DFT results

When fcc Ca (Fm-3m) is calculated with PBEsol, the λ is 0.151 and the electron mean free path (EMFP) at 300 K is 15.81 nm.

We ran LAK on cubic Ti₄CN₃ (Pm3̄m, No. 221) and found that its V/N is 9.9 Å³/atom.

We ran PBEsol on beta-Sn (I4₁/amd, No. 141) (under 2 GPa) and found that its electronic density of states near the Fermi level (within about 0.2 eV) is 0.452 states/eV per atom, its ⟨v_F⟩ is 13.17 10⁵ m/s, its direction-averaged Drude plasma frequency is 9.356 eV, its Drude plasma frequency for light polarized in the basal plane is 9.630 eV, its intraband plasma energy for polarisation parallel to the c axis is 8.781 eV and its direction-averaged ρλ is 8.067 10⁻¹⁶ Ω m².

We ran PBEsol on B2 MgAu (Pm-3m) (-2.4% uniaxial strain along [001]) and found that its mass density is 10.64 g/cm3, its avg. NN distance r_NN is 2.821 angstrom, its shortest bond length from Mg to its first coordination sphere is 2.821 angstrom, its maximum first-shell Mg–neighbour separation r_max is 2.821 angstrom and its average lateral strain is 1.115 %.

We ran MACE-MPA-0 (machine-learned potential) on cubic ZrNbMo₂ (Fm3̄m, No. 225) and found that its V/N is 17.9 Å³/atom.

When cubic BAs ((001) biaxial strain, ε = -3%) is calculated with PET-OMat-S+D3(BJ) (machine-learned potential), the V/N is 13.0 Å³/atom. Experiment gives unstrained BAs (F-43m) a volume of 13.63 Å³/atom (diffraction).

We ran PBEsol on trigonal CaZn₂Sb₂ (P3̄m1, No. 164) ((0001) biaxial strain, ε = -1.5%) and found that its V/N is 24.3 Å³/atom. Experiment gives unstrained CaZn2Sb2 (P-3m1) a volume of 25.50 Å³/atom (diffraction).

We ran MACE-MPA-0 (machine-learned potential) on rhombohedral TiWGe (R3m, No. 160) (remark: doubtful: it relaxed to a cell whose proportions differ from the given one's by over 8%) and found that its enthalpy of formation is 0.01 eV/atom.

When trigonal ScInGaN₃ (P3m1, No. 156) ((0001) biaxial strain, ε = +2.25%) is calculated with PBEsol (remark: doubtful), the mean biaxial stress (tension positive) is 9.591 GPa.

When Cd2HgS3 (I-4m2) is calculated with PET-MAD-S 1.6 (machine-learned potential), the orientation-averaged phonon thermal conductivity at 300 K is 1.199 W/(m·K), the κ_ph(300 K) perpendicular to the c axis is 1.412 W/(m·K) and the average lattice thermal conductivity of the isotopically pure crystal at 300 K is 1.212 W/(m·K).

When cubic Na₂O (Fm3̄m, No. 225) is calculated with PBEsol, the longitudinal sound velocity v_l (polycrystalline) is 6.134 km s⁻¹, the polycrystalline shear wave velocity is 3.626 km s⁻¹ and the θ_D from elastic constants is 494.3 K.

We ran r2SCAN on purple plague (AuAl2) (Fm-3m) and found that its λ is 0.352 and its electron mean free path (EMFP) at 300 K is 18.35 nm.

When 6H-SiC ([0001] axis strained uniaxially by -1.5%) is calculated with PBE, the theoretical energy band gap is 1.97 eV. Measurements on unstrained SiC (6H, P63mc) find a band gap of 3.0 eV (300 K).

When hcp Mg (P6₃/mmc, No. 194) is calculated with LDA (remark: doubtful), the ⟨v_F⟩ is 9.387 10⁵ m/s.

We ran PBE on cubic Li₃Sb and found that its theoretical direct band gap is 2.278 eV. As measured, Li3Sb (Fm-3m) has a smallest direct gap of 3.1 eV (film, optical).

When orthorhombic SrSi (Cmcm, No. 63) (at the lattice parameters of CaSi) is calculated with PBEsol, the avg. NN distance r_NN is 2.725 angstrom and the ⟨d_NN⟩ (Sr site, 15-fold coordination) is 3.437 angstrom.

We ran PBEsol on NiAs-type NiSb (under 20 GPa) and found that its relative volume variation is -10.99 %.

When trigonal MgZnSSe (P3m1, No. 156) ((0001) biaxial strain, ε = -1%) is calculated with PBEsol, the a is 3.928 angstrom, the lattice parameter c is 6.620 angstrom, the mass density is 3.767 g/cm3, the avg. NN distance r_NN is 2.408 angstrom, the shortest bond length from Se to its first coordination sphere is 2.432 angstrom and the maximum first-shell Se–neighbour separation r_max is 2.492 angstrom.

We ran PBEsol on ZnO (F-43m) and found that its second-order elastic constant C44 is 63.00 GPa, its Voigt-Reuss-Hill Poisson ratio ν_VRH is 0.379, its longitudinal sound velocity v_l (polycrystalline) is 5.887 km s⁻¹, its polycrystalline shear wave velocity is 2.603 km s⁻¹ and its θ_D from elastic constants is 384.4 K. In the lab, ZnO (P63mc) shows a Poisson's ratio of 0.351 (ceramic, 298 K, 0.5% porosity), a longitudinal speed of sound of 5.96 km/s (Voigt-Reuss-Hill average of measured elastic constants) and a transverse speed of sound of 2.945 km/s (300 K). In the lab, ZnO (wurtzite, P63mc) shows a Debye temperature of 416 K (extrapolated to 0 K).

We ran r2SCAN on trigonal TaNbMoP₃ (P3m1, No. 156) and found that its basal-plane ρλ is 17.15 10⁻¹⁶ Ω m², its product of resistivity and electron mean free path along the c direction is 24.18 10⁻¹⁶ Ω m², its Voigt-Reuss-Hill Poisson ratio ν_VRH is 0.237, its longitudinal sound velocity v_l (polycrystalline) is 6.809 km s⁻¹, its polycrystalline shear wave velocity is 3.998 km s⁻¹ and its θ_D from elastic constants is 530.5 K.

We ran PW91 on tetragonal MgZnO₂ (P4̄m2, No. 115) and found that its direction-averaged hole mass m_h (harmonic mean) is 0.796 m0.

We ran PBE on cubic C (Fd3̄m, No. 227) ([001] axis strained uniaxially by +0.8%) (remark: without LO-TO splitting) and found that its highest Γ-point phonon frequency is 1295 cm^-1. In the lab, unstrained C (diamond, Fd-3m) shows a highest zone-centre phonon of 1333 cm⁻¹ (single crystal, confocal micro-Raman).

We ran PBEsol on face-centered cubic Rh and found that its a is 3.779 angstrom, its mass density is 12.66 g/cm3, its avg. NN distance r_NN is 2.672 angstrom and its average nearest-neighbor distance around Rh (CN = 12) is 2.672 angstrom. In experiments on it, a = 3.804 Å (cF4) and the density is 12.41 g/cm³ (ccp, 293 K).

We ran PET-OMAD-S (machine-learned potential) on alpha-KHF₂ (I4/mcm, No. 140) (under 8 GPa) and found that its bulk elastic modulus is 65 GPa. When KHF2 (I4/mcm) at ambient pressure is measured, the bulk modulus is 25.1 GPa (powder).

When rhombohedral NaScSe₂ (R3̄m, No. 166) is calculated with PBEsol, the θ_D from elastic constants is 311.9 K.

We ran PBEsol on 2H-YCuO₂ (P6₃/mmc, No. 194) and found that its second-order elastic constant C33 is 287.2 GPa, its second-order elastic constant C44 is 13.37 GPa and its Voigt-Reuss-Hill Poisson ratio ν_VRH is 0.374.

When TaWMo2 (Fm-3m) is calculated with r2SCAN, the bulk elastic modulus is 270 GPa.

We ran HSE06 on orthorhombic Sc₂InAlN₄ (Cmmm, No. 65) and found that its theoretical energy band gap is 2.07 eV.

When H-phase Ti₂AlN ((0001) biaxial strain, ε = +2.4%) is calculated with PBEsol, the V/N is 13.3 Å³/atom.

We ran r²SCAN+D3(BJ)-ATM on tetragonal W₂N (I4₁/amd, No. 141) and found that its product of resistivity and electron mean free path along the c direction is 9.671 10⁻¹⁶ Ω m².

We ran r2SCAN on trigonal CoCuAl₃ (P3m1, No. 156) (remark: without LO-TO splitting) and found that its highest Γ-point phonon frequency is 390 cm^-1.

When cubic Au₄BiPb (F4̄3m, No. 216) is calculated with PBEsol, the bulk elastic modulus is 114 GPa.